compound; symmetry; case; method; remark; result; measured
Ta2NbWS8; P-6m2; point defect V_S^{×} (site 3 of 4), 36 atoms per supercell; r2SCAN+D3(BJ); -; "mean outward shift of the defect site's first shell of neighbours 0.202 Å; largest shift of a host atom 0.554 Å"; -
YZnRhGe2(100) surface; I-4m2; 4.0 Å slab; rMS-RPBEl; doubtful: it includes the strain energy of another functional's geometry; surface energy 1.23 J/m²; -
La2Ir4Sn3Ge; P-4m2; point defect V_Ir^{×} (site 3 of 3), 30 atoms per supercell; DFT-r2SCAN; -; density of states within about 0.4 eV of the Fermi level 0.509 states/eV per atom; -
Zr3Pd4Sb4; I-42m; point defect V_Sb^{×} (site 1 of 2), 33-atom host supercell, chemical potentials taken from the elemental phases; DFT-r2SCAN; -; defect formation energy 4.63 eV; -
Ti2VO6; P42/mnm; neutral O vacancy (site 1 of 2), 36-atom cell, from the pure elements; DFT-PBEsol; -; defect formation energy 3.72 eV; -
SrPt2As2; P21/c; -; DFT-r2SCAN; -; energy of formation -0.86 eV per atom; -
Ba8Au2P(010) surface; C2/m; 9.9 Å slab; r2SCAN+D3(BJ)-ATM; -; density of states within about 0.2 eV of the Fermi level 1.067 states/eV per atom; -
TiMo3Se4Te4; P3m1; point defect V_Mo^{×} (site 2 of 3), 36-atom host supercell, chemical potentials taken from the elemental phases; SOGGA; doubtful: it includes the strain energy of another functional's geometry; defect formation energy 4.08 eV; -
Sr3Au4Al2; C2/m; -; OFR2; -; density of states within about 0.4 eV of the Fermi level 0.544 states/eV per atom; -
TeS; P1; N substituting for S (site 3 of 3), 1 in 12; MS1; -; largest spin moment on one atom 0.219 μB; -
δ-WN; P-6m2; -; DFT-PBEsol; -; volume 10.1 Å³ per atom; volume = 10.23 Å³/atom (diffraction)
La2Au3ZnGa4; P-4m2; point defect La_Au^{×} (4-fold site), 30 atoms per supercell; DFT-HSE06; -; density of states within about 0.4 eV of the Fermi level 0.358 states/eV per atom; -
Ag3Br2Cl2(110) surface; P-1; 9.2 Å slab; DFT-HSE06; -; work function 6.73 eV; -
SrCaCu2As2(11-20) surface; P-3m1; 6.3 Å slab; DFT-PBEsol; -; ionization potential 3.92 eV; -
γ-indium monoselenide; -; sheet, 2-layer stack; SCAN+rVV10; -; calculated smallest direct gap 1.386 eV; bulk InSe (rhombohedral, R3m): smallest direct gap = 1.35 eV
Mg4SeTe3(11-20) surface; R3m; 6.7 Å slab; DFT-HSE06; -; surface energy 0.38 J/m²; -
Cd2GeAs4; Pnma; point defect Bi_As (3-fold site), 1 out of 16; DFT-r2SCAN; doubtful: the k-points may have missed a band edge, or a crossing of bands; "calculated widest gap near the Fermi level 0.406 eV; calculated gap between filled and empty levels 0.406 eV"; -
GaAlBi2; R3m; point defect Sb_Bi (next to 3 Al and 1 Ga), 1 out of 14; DFT (LDA); doubtful: the k-mesh, or the interpolation on it, may be too coarse; density of states within about 0.4 eV of the Fermi level 0.116 states/eV per atom; -
Ga4NP3; R3m; Sb substituting for P (site 2 of 3), 1 in 12; rMS-RPBEl; doubtful: it includes the strain energy of another functional's geometry; substitution energy 1.58 eV; -
Sr3MnSnO7; I4mm; -; DFT-r2SCAN; not the ground state; "density of states within about 0.4 eV of the Fermi level 0.288 states/eV per atom; spin polarisation near the Fermi level 16.65 %; largest spin moment on one atom 2.614 μB"; -
InAlTe2(11-20) surface; R3m; 6.1 Å slab; DFT-r2SCAN; -; calculated band gap 0.79 eV; -
Cs2SrZn2Se4(010) surface; C2/m; 8.5 Å slab; WC; -; electron affinity 2.18 eV; -
Ga3AlN3As; Cm; neutral N-on-As antisite, 32-atom cell, from the pure elements; DFT-r2SCAN; -; defect formation energy -2.24 eV; -
Ir13AuRh2; Pmma; pair arrangement: intermediate; DFT-PBEsol; -; density of states within about 0.4 eV of the Fermi level 0.963 states/eV per atom; -